DFT results

PBEsol gives Ba3WO3N2 [I4cm] (temperature: 300) a lattice thermal conductivity along the most conductive direction at 300 K from the Boltzmann transport equation with PBEsol of 1.11 W/(m·K), a smallest principal value of the PBEsol BTE lattice thermal conductivity tensor at 300 K of 1.08 W/(m·K), a ratio of highest to lowest directional lattice thermal conductivity at 300 K from the Boltzmann transport equation with PBEsol of 1.02, an average lattice thermal conductivity of the isotopically pure crystal at 300 K (BTE, PBEsol) of 1.09 W/(m·K), a PBEsol-BTE average phonon linewidth normalized by frequency at 300 K of 6.9 % and a relative contribution of phonon coherences to the lattice thermal conductivity at 300 K (BTE, PBEsol) of 38 %.

r2SCAN predicts that NaReO4 [I41/amd] has a net magnetic moment μ of 0.00 Bohr magnetons per atom.

r2SCAN+rVV10 gives In₂(CH₃)₄(B₁₂H₁₂) [No. 2] a D_calc of 1.95 g/cm³, a formation energy with respect to competing phases of 48 meV atom⁻¹ and an energy of cohesion of 4.15 eV per atom.

isotropic Eliashberg theory in r2SCAN gives BaNb₄O₅F [No. 123] a r2SCAN-based critical temperature within the isotropic Migdal–Eliashberg formalism of 0.0 K.

r2SCAN+rVV10 gives NaBP₂O₇ [No. 54] a volumetric elastic modulus of 30 GPa, a shear elastic modulus of 25 GPa and a Young's modulus of elasticity of 59 GPa.

r2SCAN predicts that MgNi2Sb [Fm-3m] has a degree of current spin polarization (negative when minority-spin dominated) of 0.0 %, a smallest unscreened plasma frequency for any polarisation direction of 5.80 eV, a highest Drude plasma frequency along any direction of 5.80 eV, a resistivity–mean free path product of 10.1 10⁻¹⁶ Ω m², a ρ0λ along the optimal transport axis of 10.1 10⁻¹⁶ Ω m² and a product of bulk resistivity and mean free path along the least favourable axis of 10.1 10⁻¹⁶ Ω m².

HSE06 gives Na₂Te (sodium telluride) [No. 225] a calculated minimum direct band gap of 2.93 eV.

the Bethe-Salpeter equation (on r2SCAN's bands) predicts that Hg2Zn2(SO4)3 [R-3c] has a Bethe-Salpeter binding energy Eb of the first singlet exciton of 1.169 eV, an energy of the first bright exciton relative to the lowest singlet exciton of 0.000 meV, a splitting between the lowest singlet and the first non-dark singlet of 0.000 meV, a total oscillator strength per unit volume of the lowest-energy bright exciton of 2.83 per nm³, a first bright exciton's oscillator strength in its most strongly absorbed polarisation of 8.5 per nm³ and a ΔEST of 997.0 meV.

r2SCAN, of the electrons alone predicts that GePS [Cmcm] has a refractive index (RI) of 2.715 and a n_max − n_min of 0.403.

r2SCAN gives LiCdIn intermetallic [No. 187] a formation energy from the elements of -0.22 eV per atom.

r2SCAN predicts that Li₃Sc₃Ge₂As [No. 189] has a cell volume per atom of 17.5 Å³/atom.

r2SCAN predicts that famatinite-type Cu₃SbSe₄ has a cell volume per atom of 22.6 Å³/atom. Measurements on it find a volume of 22.59 Å³/atom (diffraction).

r2SCAN+rVV10 predicts that ZrTi₂O₆ (zirconium titanium oxide) [No. 162] has a D_calc of 4.75 g/cm³, a formation energy with respect to competing phases of 41 meV atom⁻¹ and an energy of cohesion of 7.14 eV per atom. In the lab, ZrTi2O6 (srilankite, Pbcn) shows a density of 4.77 g/cm³.

r2SCAN, from the optical spectrum predicts that MgPd2Sn [P4/mmm] has a plasma frequency of the conduction electrons of 7.21 eV.

r2SCAN+rVV10 gives Rb₃NbTe₄ (rubidium niobium telluride) [No. 36] a minimum optical phonon frequency at q = 0 of 19 1/cm and a highest Γ-point phonon frequency including LO–TO splitting of 265 1/cm.

a learned potential (on structures that it relaxed and DFT didn't) gives Ag₁₀Te₄Br₃ [No. 63] (ion: Ag, by: vacancy, directions: 1) a ML-potential V_Ag hopping barrier E_mig for the easiest percolating pathway of 0.25 eV.